| Crystal | Symmetry | measured | Method | Cell volume per atom [Å³ per atom] |
|---|---|---|---|---|
| AlB2-type HfB₂ | P6/mmm, #191 | volume 9.90 Å³/atom (diffraction) | r2SCAN+rVV10 | 10 |
| Tc2Os3C | P-3m1 | - | r2SCAN meta-GGA | 13 |
| Tb2Ni6InAl9 | P6/mmm | - | r2SCAN meta-GGA | 15 |
| C3 Li1 N15 Na8 | P4/mmm, #123 | - | r2SCAN meta-GGA | 13 |
| Sr3Rh | C2/m | - | r2SCAN+rVV10 | 42 |
| C2 F1 Y4 | Imma, #74 | - | r2SCAN meta-GGA | 19 |
| As1 Cd1 Cs4 Cu1 Sn1 | P2₁/m, #11 | - | r2SCAN meta-GGA | 41 |
| Al1 Au1 O2 | R3̄m, #166 | - | r2SCAN+rVV10 | 11 |
| zircon-type YVO₄ | - | volume 13.28 Å³/atom (diffraction) | r2SCAN+U | 13 |
| Cu1 H3 Pd5 Zn1 | I4mm, #107 | - | r2SCAN+rVV10 | 11 |
| Mg1 Pt5 Si1 | P4/mmm, #123 | - | r2SCAN meta-GGA | 15 |
| Ag2 Hg1 Se4 Sn1 | I4̄2m, #121 | Ag2 Hg1 Se4 Sn1 (Pmn21): volume 27.13 Å³/atom (diffraction) | r2SCAN+rVV10 | 28 |
| Cu1 Se1 | P4/nmm, #129 | Cu1 Se1 (P63/mmc): volume 19.31 Å³/atom (diffraction) | r2SCAN meta-GGA | 20 |
| Ge1 S1 Se1 | Pnna, #52 | - | vdW-DF-cx | 23 |
| As4 Be1 Sn2 Zn1 | I4̄, #82 | - | r2SCAN meta-GGA | 24 |
| Ga4 Nb1 O8 | C2/m, #12 | - | r2SCAN meta-GGA | 11 |
| Sr2CeO4 | Pbca | - | r2SCAN meta-GGA | 17 |
| S4 Si1 Tl2 | P1̄, #2 | - | r2SCAN+rVV10 | 26 |
| β-Mg3As2 | P-3m1 | Mg3As2 (Pn-3m): volume 22.70 Å³/atom (diffraction) | r2SCAN+rVV10 | 21 |
| Tl2SiF6 | P63mc | - | r2SCAN+rVV10 | 15 |
| In1 S1 | I4/mcm, #140 | In1 S1 (Pnnm): volume 23.29 Å³/atom (diffraction) | r2SCAN meta-GGA | 26 |
| Cd1 Ge1 Se1 Sn3 Te4 | P3m1, #156 | - | r2SCANh | 31 |
| barite-type CaSO₄ | Pnma, #62 | CaSO4 (Cmcm): volume 12.72 Å³/atom (diffraction) | r2SCAN+rVV10 | 12 |
| O6 Re1 Tc1 | P4/mmm, #123 | - | r2SCAN meta-GGA | 13 |
| B1 ZrC | - | volume 12.98 Å³/atom (298 K, diffraction) | r2SCAN meta-GGA | 13 |
| K6Ni3Sb2P4 | Cmcm | - | r2SCAN meta-GGA | 27 |
| Ba5 Li2 Na2 Pb2 Sb4 | P3̄m1, #164 | - | r2SCAN meta-GGA | 35 |
| Be1 Hg4 Te5 | I4̄, #82 | - | r2SCAN+rVV10 | 32 |
| I2 Sb2 Sn1 Zn2 | P4̄m2, #115 | - | r2SCAN+rVV10 | 34 |
| Se1 Tl1 | I4/mmm, #139 | Se1 Tl1 (I4/mcm): volume 28.02 Å³/atom (diffraction) | r2SCAN meta-GGA | 27 |
| GeSiB5 | C2 | - | r2SCAN meta-GGA | 11 |
| O5 Re1 Y2 | I4/m, #87 | - | r2SCAN meta-GGA | 13 |